DFT results

We ran GGA-PBEsol on Cd4Hg2STe5 [#156] (remark: without LO-TO splitting) and found that its top zone-centre optical mode is 260 cm-1.
When HfCo3B [Pm-3m] is calculated with AM05 (remark: without LO-TO splitting), the top zone-centre optical mode is 722 cm-1.
We ran GGA-PBEsol on K2GeClBr3 [#71] (remark: without LO-TO splitting) and found that its top zone-centre optical mode is 132 cm-1.
We ran BEEF-vdW on MgLuNO [#51] (remark: without LO-TO splitting) and found that its top zone-centre optical mode is 533 cm-1.
We ran r²SCAN on HgMg3S3Se [R3m] (remark: without LO-TO splitting) and found that its top zone-centre optical mode is 388 cm-1.
We ran r²SCAN on Zr2SiGeO8 [I-4m2] (remark: without LO-TO splitting) and found that its top zone-centre optical mode is 974 cm-1.
We ran HISS on ZrV4W [#216] (at 6 GPa) (remark: without LO-TO splitting) and found that its top zone-centre optical mode is 324 cm-1.
We ran rVV10 on In2PbGeTe2 [#8] (+1% biaxial strain in the (001) plane) (remark: without LO-TO splitting) and found that its top zone-centre optical mode is 201 cm-1.
When SrPdCuGe2 [#119] (at 12 GPa) is calculated with r²SCAN (remark: without LO-TO splitting), the top zone-centre optical mode is 250 cm-1.
When CdZn3Se2Te2 [#8] (+1.2% biaxial strain in the (001) plane) is calculated with HSE06 (remark: without LO-TO splitting), the top zone-centre optical mode is 199 cm-1.
When CoSe [#194] is calculated with GGA-PBEsol (remark: without LO-TO splitting), the top zone-centre optical mode is 252 cm-1.
When K3O4F [#139] is calculated with GGA-PBEsol (remark: without LO-TO splitting), the top zone-centre optical mode is 1206 cm-1.
We ran r²SCAN on TlInRuH6 [#149] (remark: without LO-TO splitting) and found that its top zone-centre optical mode is 1862 cm-1.
When Cs3F2I [#164] is calculated with r²SCAN (remark: without LO-TO splitting), the top zone-centre optical mode is 189 cm-1.
We ran AM05 on Au2B [#194] (remark: without LO-TO splitting) and found that its top zone-centre optical mode is 424 cm-1.
When LaYS2 [#160] is calculated with GGA-PBEsol (remark: without LO-TO splitting), the top zone-centre optical mode is 305 cm-1.
When Hf2TiAl [#225] is calculated with HSE06 (remark: doubtful; without LO-TO splitting), the top zone-centre optical mode is 273 cm-1.
We ran MACE-MPA-0 (machine-learned potential) on SrLa [P4/nmm] (remark: without LO-TO splitting) and found that its top zone-centre optical mode is 109 cm-1.
When Mg2GeO4 [#74] is calculated with GGA-PBEsol (remark: without LO-TO splitting), the top zone-centre optical mode is 688 cm-1. When Mg2GeO4 (Fd-3m) is measured, the highest zone-centre phonon is 777 cm⁻¹ (powder, Raman).
We ran rVV10 on Bi2Sb2S3 [#166] (remark: without LO-TO splitting) and found that its top zone-centre optical mode is 232 cm-1.
When Sr3PbSe4 [P4/mmm] (-0.5% biaxial strain in the (001) plane) is calculated with GGA-PBEsol (remark: without LO-TO splitting), the top zone-centre optical mode is 155 cm-1.
We ran r²SCAN on Pb2O3 [P21/c] (+2% uniaxial strain along [100]) (remark: without LO-TO splitting) and found that its top zone-centre optical mode is 566 cm-1.
When TiCu2Al [#225] (+1.6% biaxial strain in the (001) plane, other dimensions held) is calculated with HISS (remark: without LO-TO splitting), the top zone-centre optical mode is 289 cm-1.
We ran LDA on B2 CoAl [Pm-3m] (remark: without LO-TO splitting) and found that its top zone-centre optical mode is 346 cm-1.
When AlIn2AuO6 [#2] is calculated with MACE-MPA-0 (machine-learned potential) (remark: without LO-TO splitting), the top zone-centre optical mode is 629 cm-1.
We ran PET-OMat-S (machine-learned potential) on Fe2NiSn [#216] (remark: without LO-TO splitting) and found that its top zone-centre optical mode is 234 cm-1.
When TiZn2Si [#123] (-2% biaxial strain in the (001) plane) is calculated with HSEsol (remark: without LO-TO splitting), the top zone-centre optical mode is 379 cm-1.
We ran GGA-PBEsol on cubic perovskite BaMoO3 [#221] (+1% uniaxial strain along [001]) (remark: without LO-TO splitting) and found that its top zone-centre optical mode is 564 cm-1.
When Hf2ZrTi3N6 [C2/m] (+0.8% uniaxial strain along [100]) is calculated with PET-MAD-S 1.6 (machine-learned potential) (remark: without LO-TO splitting), the top zone-centre optical mode is 555 cm-1.
We ran HISS on MnSiO3 [R-3] (remark: without LO-TO splitting) and found that its top zone-centre optical mode is 831 cm-1.
When YHf2TaO8 [I-4m2] (on the lattice of YGe2TaO8) is calculated with GGA-PBEsol (remark: without LO-TO splitting), the top zone-centre optical mode is 1057 cm-1.
When PbS2 [#136] is calculated with r²SCAN (remark: without LO-TO splitting), the top zone-centre optical mode is 309 cm-1.